r2SCAN predicts that AuCd5 in P-62m, no. 189 (at the lattice parameters of AuAg5) has a c-axis resistivity scaling figure of merit (ρ_0λ) of 9.082 10⁻¹⁶ Ω m².
HLE16 gives ordered ZnS0.25Se0.25Te0.5 in R3m, no. 160 a hole effective mass (harmonic mean over directions) of 0.409 m_e.
PBEsol+DMFT gives K2HfRuO6 in Fm-3m, no. 225 a maximum long-time d-shell magnetic moment in the paramagnetic phase of 1.137 μB, a largest unscreened (instantaneous) d-shell local moment of 1.987 μB and a quasi-particle mass in units of the bare band mass of 1.970.
LDA gives Ga3N2P in I-4m2, no. 119 a volume of 14 Å^3/atom.
HSE06 gives CuNb2O6 in P-1 (remark: not the ground state) a hole effective mass (harmonic mean over directions) of 1.193 m_e and a largest local spin magnetic moment μ_spin of 0.774 μB.
HSEsol predicts that Ag3Sn in P63/mmc, no. 194 has a calculated electronic band gap of 0.0 eV. In the lab, Ag3Sn (Pmmn) shows a band gap of 0 eV (a metal, no gap).
mTASK predicts that Mg2VN3 in C2/c, no. 15 has a calculated electronic band gap of 1.0 eV.
HSE06 gives calcium titanium oxide (CaTiO3) in R3c, no. 161 a calculated electronic band gap of 4.4 eV. Measurements on CaTiO3 (Pnma) find a band gap of 3.5 eV (approximate value).
PET-OMat-S (machine-learned potential) gives HfMoTi2Si4 in Pm (remark: without LO-TO splitting) a highest optical phonon frequency at Γ of 442 cm^-1.
HSE06 gives LiRbKSb in F-43m, no. 216 a calculated minimum direct energy gap of 0.759 eV and a hole effective mass (harmonic mean over directions) of 1.530 m_e.
LDA gives corundum vanadium trioxide ((10-10) plane strained biaxially by -3%) a magnetic moment per atom of 0.2 μB/atom.
PET-OMat-S (machine-learned potential) gives La2MnCo3Ge4 in C222, no. 21 a Θ_D (elastic) of 314.6 K.
DD-r2SCANH predicts that BaO2 in Pa-3 has a calculated minimum direct energy gap of 5.711 eV.
r2SCAN gives magnesium zirconium trioxide (MgZrO3) in R32, no. 155 a volume of 12 Å^3/atom.
r2SCAN gives SrAgO2 in C2/m (+1.2% uniaxial strain along [001]) a maximum first-shell bond length around silver of 2.093 angstrom and a mean lateral strain ε_lat of -0.326 %.
r2SCAN+D3(BJ) gives AsFCl2 in Cm (at 3 GPa) a calculated minimum direct energy gap of 3.890 eV.
HSEsol gives Zn2Sc6O in Fm-3m (on the lattice of Mg2Sc6O) a lowest zone-centre optic mode frequency (negative when imaginary) of -59.71 cm^-1.
r2SCAN predicts that FeB-type titanium monosilicide in Pnma, no. 62 ((100) plane strained biaxially by -0.8%) has a lowest zone-centre optic mode frequency (negative when imaginary) of 176.2 cm^-1.
PBEsol predicts that Ba2ScSbO6 in Fm-3m (+1.5% biaxial strain in the (001) plane) (remark: without LO-TO splitting) has a highest optical phonon frequency at Γ of 723 cm^-1.
r2SCAN predicts that LaFe2Ge2 in I4/mmm has a D(E) averaged from about 0.2 eV below to about 0.2 eV above E_F of 0.698 states/eV per atom.
HSE06 gives HfV3Al2C2 in P3m1, no. 156 a volume of 13 Å^3/atom.
r2SCAN predicts that Sc2Ir in I4/mmm, no. 139 has a ρ(300 K) of 37 micro-ohm cm.
SevenNet-l3i5 (machine-learned potential) gives BeCdO2 in P-4m2, no. 115 a ΔE (vs. Pmn21 phase) of 77.23 meV atom⁻¹.
PBEsol gives ilmenite cadmium metastannate an elastic constant C33 of 171.7 GPa, an elastic constant C44 of 31.45 GPa, a Poisson's ratio ν_H in the Hill approximation of 0.358, a polycrystalline P-wave velocity of 5.377 km s⁻¹, a shear sound speed (polycrystalline) of 2.530 km s⁻¹ and a Θ_D (elastic) of 360.0 K. As measured, CdSnO3 (perovskite structure, Pnma) has a longitudinal speed of sound of 6.33 km/s (polycrystal) and a transverse speed of sound of 3.38 km/s (polycrystal).
vdW-DF-cx predicts that Ni3AuIn8 in Pm-3m has a D(E) averaged from about 0.4 eV below to about 0.4 eV above E_F of 0.445 states/eV per atom.
AM05 gives ordered MgS0.8Te0.2 in I-4, no. 82 a CBM effective mass of 0.23 m_e.
PBEsol predicts that InGa5BP7 in R3m, no. 160 (remark: without LO-TO splitting) has a highest optical phonon frequency at Γ of 704 cm^-1.
WC gives HfNb2WN4 in Pmm2, no. 25 a D(E) averaged from about 0.2 eV below to about 0.2 eV above E_F of 0.222 states/eV per atom.
LDA predicts that vanadium metal (V) in P6/mmm, no. 191 (remark: without LO-TO splitting) has a highest optical phonon frequency at Γ of 276 cm^-1.
r2SCAN+rVV10 predicts that Ni4Zn3Al in I4/mmm, no. 139 (external pressure of 7.5 GPa) has a volume of 11 Å^3/atom.
PBEsol predicts that ZnAs in Pbca has a lowest zone-centre optic mode frequency (negative when imaginary) of 49.99 cm^-1, an isotropic average of the lattice thermal conductivity tensor at 300 K of 2.828 W/m·K and a mean κ_lat of the monoisotopic crystal at T = 300 K of 2.840 W/m·K. In the lab, it shows a thermal conductivity of 2 W/(m K) (295 K, total conductivity measured at 2-400 K).
PBEsol+D3(BJ) gives SrAlGaS2Se2 in Ama2, no. 40 a hole effective mass (harmonic mean over directions) of 0.745 m_e.